At the r²SCAN level, tetragonal Cr2MnFeAl2 (space group P4mm) shows a volume of 13.7 Å³ per atom.
According to r²SCAN, orthorhombic ThCu5In (space group Pnma) has a volume of 15.7 Å³ per atom.
At the r²SCAN+rVV10 level, YMgCo2Ni2 (space group Imm2) shows a volume of 14.2 Å³ per atom.
According to r²SCAN, Zn2Sb2O7 (space group C2/c) has a volume of 14.2 Å³ per atom.
When NbAs (I41md) is measured, the volume is 17.39 Å³/atom (diffraction). According to r²SCAN, tetragonal niobium arsenide (NbAs) (space group I4_1md) has a volume of 17.6 Å³ per atom.
At the r²SCAN+rVV10 level, hexagonal Cs3NbCl8 (space group P6_3mc) shows a volume of 32.4 Å³ per atom.
At the r²SCAN+rVV10 level, monoclinic CdAsS3 (space group C2/m) shows a volume of 23.0 Å³ per atom.
In the lab, SrZrO3 (Pnma) shows a volume of 13.79 Å³/atom (diffraction). At the PBEsol level, orthorhombic perovskite SZO (space group Pnma) shows a volume of 13.7 Å³ per atom.
At the r²SCAN level, orthorhombic Ta5Ga2Sn (space group Fmmm) shows a volume of 17.4 Å³ per atom.
According to r²SCANh, hexagonal Sr24AlSb8O3(BO3)7 (space group P-6m2) has a volume of 21.3 Å³ per atom.
According to r²SCAN, trigonal Ti6ON (space group P-31c) has a volume of 13.6 Å³ per atom.
According to r²SCAN, PtHf23N12 (space group Pmm2) has a volume of 15.3 Å³ per atom.
At the r²SCAN+U level, monoclinic Ba7YbW16O48 (space group Cm) shows a volume of 14.8 Å³ per atom.
According to r²SCAN+rVV10, Tl2Ba3O6 (space group I4/mmm) has a volume of 18.2 Å³ per atom.
As measured, Bi3(Se2O5)(SeO3)3F (P21) has a volume of 15.92 Å³/atom (296 K, diffraction). According to r²SCAN, Bi3(Se2O5)(SeO3)3F (space group P21) has a volume of 16.3 Å³ per atom.
Measurements on Na6Mo10O33 (P-1) find a volume of 13.54 Å³/atom (diffraction). At the r²SCAN0 level, triclinic Na6Mo10O33 (space group P-1) shows a volume of 13.6 Å³ per atom.
At the r²SCAN level, NbAl15C8 (space group P3m1) shows a volume of 13.2 Å³ per atom.
According to r²SCAN+U, triclinic LiMn2O3 (space group P1) has a volume of 9.8 Å³ per atom.
At the r²SCAN level, cubic Be32OSe31 (space group P-43m) shows a volume of 16.8 Å³ per atom.
At the r²SCAN level, NaAcAu2 (space group Fm-3m) shows a volume of 25.9 Å³ per atom.
According to HSE06, Mg2AsN3 (space group Cmc21) has a volume of 11.9 Å³ per atom.
At the r²SCAN+rVV10 level, trigonal Co2Ga2Ge (space group P-3m1) shows a volume of 13.2 Å³ per atom.
At the r²SCAN level, cubic Mn3Co4Ga (space group Im-3m) shows a volume of 11.4 Å³ per atom.
At the r²SCAN+rVV10 level, Ba(PF6)2 (space group P-4m2) shows a volume of 14.7 Å³ per atom.
According to r²SCAN, monoclinic Co2Te3O8 (space group C2/c) has a volume of 14.5 Å³ per atom.
At the r²SCAN+U level, triclinic BiW7(P2O7)8 (space group P-1) shows a volume of 13.3 Å³ per atom.
At the r²SCAN+rVV10 level, tetragonal Li6PbBi (space group P4/mmm) shows a volume of 18.4 Å³ per atom.
At the r²SCAN+U level, monoclinic FeZr7Mo8O32 (space group C2) shows a volume of 10.5 Å³ per atom.
According to r²SCAN, MgV4Ru5 (space group P4/mmm) has a volume of 13.7 Å³ per atom.
According to r²SCAN, cubic SrIrP (space group P2_13) has a volume of 21.2 Å³ per atom.
At the r²SCAN level, hexagonal Mg2Cu3Ge (space group P6_3/mmc) shows a volume of 14.5 Å³ per atom.
At the r²SCAN level, Ag16Cd7MnSi8O32 (space group P1) shows a volume of 13.3 Å³ per atom.